First-principles data

* Cs3K2AgSb2 (R-3m, No. 166), (10-10) in-plane biaxial strain of -2.4%: evGW0@PBEsol theoretical min. direct gap 2.333 eV
* Sc2CI2 (P-3m1), -1% biaxial strain in the (0001) plane: r2SCAN+rVV10 (remark: doubtful: the gap is so narrow that the bands may be crossed or inverted) theoretical min. direct gap 1.328 eV
* PbH3Cl (Cmc2_1, No. 36), at p = 1 GPa: DD-RSH-CAM theoretical min. direct gap 5.875 eV
* Hf2FePdP2 (P-4m2, No. 115): TPSS theoretical min. direct gap 1.113 eV
* Ba2CdN2 (I4/mmm), +1% uniaxial strain along [110]: HSE06@PBE theoretical min. direct gap 1.192 eV
* InGa2TeSe2 (P3m1), at 1 GPa: HSE06+D3 theoretical min. direct gap 0.923 eV
* GeC (P3m1, No. 156): DSH theoretical min. direct gap 4.456 eV
* BeHg4Se5 (I-4, No. 82), (100) in-plane biaxial strain of +0.8%: DFT-HSE06 theoretical min. direct gap 0.537 eV
* MgGeO3 (P2_1/m, No. 11), -1.5% [010] uniaxial strain: HSE06+D3 theoretical min. direct gap 5.511 eV, orientationally averaged effective hole mass (harmonic average) 2.864 m₀, strain energy per atom 2.762 meV/atom, axial stress under uniaxial loading (tensile positive) -4.742 GPa [measured: unstrained MgGeO3 (Pbca): optical gap 5.68 eV (polycrystal, 295 K, diffuse reflectance)]
* ordered Mg0.5Cd0.5Te (Cm, No. 8): AM05 theoretical min. direct gap 1.535 eV
* Ba2SrCu3As3 (R32), +1% uniaxial strain along [11-20], other dimensions held: DFT-HSE06 (remark: doubtful) theoretical min. direct gap 0.613 eV
* C14H24Ge2 (C2/m, No. 12): PBEsol0 theoretical min. direct gap 6.546 eV
* Pb3SnTe4 (C2/m), -0.5% biaxial strain in the (001) plane: TASK theoretical min. direct gap 1.319 eV
* ScSeCl (Pmmn, No. 59): rev-vdW-DF2 theoretical min. direct gap 1.317 eV
* Ag7Zr6F31 (R-3, No. 148), -0.5% [11-20] uniaxial strain: GW (G0W0@r2SCAN) theoretical min. direct gap 5.839 eV
* WMo2S6, sheet: DFT-r2SCAN theoretical min. direct gap 1.634 eV
* GeH4 (C2/c): evGW0@PBEsol theoretical min. direct gap 3.011 eV
* InSiTe3, sheet, strained -3% along both in-plane axes: GW (G0W0@r2SCAN) theoretical min. direct gap 1.963 eV
* Ca4SnSiO8 (Cmmm, No. 65), at the lattice parameters of Ca4SiGeO8: DFT-r2SCAN (remark: doubtful: two programs disagree under PBEsol) theoretical min. direct gap 4.845 eV
* GaAl3As2P2 (Pm), -1.5% uniaxial strain along [010]: HSE06@PBE theoretical min. direct gap 2.047 eV
* MgTe (F-43m, No. 216), (110) in-plane biaxial strain of +1%: HSE06@PBE theoretical min. direct gap 3.113 eV [measured: unstrained MgTe (F-43m): band gap 3.5 eV (quoted in the Experimental column of Table 1)]
* HgPbSe2 (P-4m2): DFT-HSE06 theoretical min. direct gap 1.167 eV
* Cd6S2SeTe3 (P3m1): PBEsol+D3 (remark: doubtful: the gap is so narrow that the bands may be crossed or inverted) theoretical min. direct gap 0.128 eV
* C7H9N (C2/c, No. 15): B1WC theoretical min. direct gap 5.139 eV
* TlSnSbBr6 (P312): HSE12s theoretical min. direct gap 2.721 eV, orientationally averaged effective hole mass (harmonic average) 0.621 m₀
* C6H10Cl4N4Sn (P-1, No. 2): DD-r2SCANH theoretical min. direct gap 3.947 eV
* W2Mo2SeTe7 (P3m1, No. 156), +2% [1-100] uniaxial strain: rev-vdW-DF2 theoretical min. direct gap 0.520 eV
* C10H8BrN3O2 (P2_1/m, No. 11), (001) in-plane biaxial strain of +1%: WC theoretical min. direct gap 2.421 eV
* LiYbSe2 (R-3m, No. 166), at the lattice parameters of LiYbS2: DFT-PBEsol (remark: 4f levels left out) theoretical min. direct gap 2.440 eV
* Ba2TlPCl2 (P-6m2, No. 187): DFT-r2SCAN theoretical min. direct gap 0.866 eV
* ZnAc2O4 (I4/mmm, No. 139), (001) in-plane biaxial strain of +1%: DFT-HSE06 theoretical min. direct gap 4.427 eV, strain energy per atom 2.025 meV/atom, average of the two in-plane principal stresses (tension taken as positive) 2.308 GPa
* OsO4 (C2/c, No. 15), at p = 1.5 GPa: HSE06+D3 (remark: doubtful: two programs disagree under rev-vdW-DF2) theoretical min. direct gap 4.620 eV